First-principles data

rock salt PbTe / GFN1-xTB (tight binding) / bulk modulus B: 98 GPa; vs experiment: bulk modulus 45.6 GPa (rock salt, 0 K, ultrasonic wave velocity in single crystal)
GaAl3N2As2 (P-4m2) / WC / heat of formation: -0.43 eV per atom